MoO3 in Cc was studied in WC, where its volume equals 13.9 Å³/atom. Experimentally, MoO3 (Pnma) has a volume of 12.69 Å³/atom (diffraction).
Pt3Se4Te2 in Cm (at 4.5 GPa) was studied in r2SCAN+D3(BJ), where its volume equals 20.4 Å³/atom.